Relaxed structures from a DFT study of 2H-WSe2 (P63/mmc) with Te on 1% of the Se sites (3.2×10²⁰ cm⁻³); bulk layered crystal, periodic array of neutral dopants, at the undoped r2SCAN+rVV10 lattice

They can include metastable forms, forms that only their symmetry keeps from distorting, and reference structures, such as a clean host or a free molecule. Many lattices were held, and may come from another functional.

A doped cell (99 Se, 1 Te and 50 W atoms), relaxed in r2SCAN+rVV10 on the undoped crystal's lattice:
150
Lattice="0 0 13.1509 16.5001 0 0 8.2501 14.2895 0" pbc="T T T"
Se 1.653 0.954 1.611
Se 4.951 0.953 1.617
Se 8.249 0.953 1.617
Se 11.547 0.954 1.611
Se 14.85 0.953 1.611
Se 3.301 3.811 1.617
Se 6.6 3.811 1.618
Se 9.899 3.811 1.617
Se 13.199 3.814 1.613
Se 16.501 3.814 1.613
Se 4.95 6.667 1.617
Se 8.25 6.667 1.617
Se 11.551 6.669 1.617
Se 14.85 6.67 1.617
Se 18.15 6.669 1.617
Se 6.6 9.523 1.611
Se 9.903 9.524 1.613
Se 13.201 9.526 1.617
Se 16.499 9.526 1.617
Se 19.797 9.524 1.613
Se 8.25 12.384 1.611
Se 11.554 12.383 1.613
Se 14.85 12.384 1.617
Se 18.147 12.383 1.613
Se 21.45 12.384 1.611
W 3.301 1.906 3.284
W 6.6 1.905 3.286
W 9.899 1.906 3.284
W 13.197 1.907 3.278
W 16.503 1.907 3.278
W 4.95 4.763 3.286
W 8.25 4.763 3.286
W 11.55 4.764 3.285
W 14.85 4.764 3.284
W 18.151 4.764 3.285
W 6.6 7.62 3.284
W 9.9 7.62 3.285
W 13.2 7.621 3.287
W 16.5 7.621 3.287
W 19.8 7.62 3.285
W 8.251 10.476 3.278
W 11.55 10.479 3.284
W 14.85 10.479 3.287
W 18.15 10.479 3.284
W 21.45 10.476 3.278
W 9.903 13.338 3.278
W 13.201 13.337 3.285
W 16.499 13.337 3.285
W 19.797 13.338 3.278
W 23.1 13.337 3.281
Se 1.649 0.952 4.95
Se 11.551 0.952 4.95
Se 14.85 0.961 4.941
Se 6.6 9.527 4.95
Se 8.257 12.38 4.941
Se 21.443 12.38 4.941
Se 4.949 0.953 4.954
Se 8.251 0.953 4.954
Se 3.3 3.81 4.954
Se 6.6 3.811 4.956
Se 9.9 3.81 4.954
Se 13.2 3.81 4.951
Se 16.5 3.81 4.951
Se 4.95 6.669 4.954
Se 8.25 6.669 4.954
Se 11.55 6.668 4.955
Se 14.85 6.668 4.955
Se 18.151 6.668 4.955
Se 9.899 9.527 4.951
Se 13.199 9.527 4.955
Se 16.501 9.527 4.955
Se 19.801 9.527 4.951
Se 11.55 12.385 4.951
Se 14.85 12.385 4.955
Se 18.151 12.385 4.951
Te 23.1 13.337 7.978
Se 3.305 1.908 8.199
Se 6.6 1.905 8.198
Se 9.895 1.908 8.199
Se 13.186 1.927 8.197
Se 16.514 1.927 8.197
Se 4.95 4.763 8.198
Se 8.25 4.763 8.198
Se 11.549 4.767 8.2
Se 14.85 4.767 8.202
Se 18.152 4.767 8.2
Se 6.6 7.615 8.199
Se 9.903 7.618 8.2
Se 13.201 7.621 8.201
Se 16.5 7.621 8.201
Se 19.798 7.618 8.2
Se 8.262 10.456 8.197
Se 11.553 10.477 8.202
Se 14.85 10.478 8.201
Se 18.147 10.477 8.202
Se 21.438 10.456 8.197
Se 9.926 13.338 8.197
Se 13.204 13.336 8.2
Se 16.496 13.336 8.2
Se 19.775 13.338 8.197
W 1.655 0.956 9.866
W 4.952 0.953 9.868
W 8.248 0.953 9.868
W 11.545 0.956 9.866
W 14.85 0.987 9.859
W 3.302 3.812 9.868
W 6.6 3.811 9.866
W 9.898 3.812 9.868
W 13.197 3.818 9.872
W 16.503 3.818 9.872
W 4.949 6.666 9.868
W 8.251 6.666 9.868
W 11.55 6.669 9.87
W 14.85 6.67 9.87
W 18.15 6.669 9.87
W 6.6 9.52 9.866
W 9.905 9.52 9.872
W 13.202 9.525 9.87
W 16.499 9.525 9.87
W 19.795 9.52 9.872
W 8.28 12.367 9.859
W 11.558 12.383 9.872
W 14.85 12.384 9.87
W 18.142 12.383 9.872
W 21.421 12.367 9.859
Se 3.302 1.907 11.536
Se 6.6 1.907 11.537
Se 9.898 1.907 11.536
Se 13.195 1.909 11.537
Se 16.506 1.909 11.537
Se 4.952 4.762 11.537
Se 8.249 4.762 11.537
Se 11.547 4.765 11.54
Se 14.85 4.767 11.541
Se 18.154 4.765 11.54
Se 6.6 7.618 11.536
Se 9.9 7.617 11.54
Se 13.2 7.621 11.539
Se 16.5 7.621 11.539
Se 19.8 7.617 11.54
Se 8.25 10.472 11.537
Se 11.553 10.477 11.541
Se 14.85 10.479 11.539
Se 18.147 10.477 11.541
Se 21.45 10.472 11.537
Se 9.906 13.34 11.537
Se 13.204 13.339 11.54
Se 16.497 13.339 11.54
Se 19.794 13.34 11.537
Se 23.1 13.337 11.488
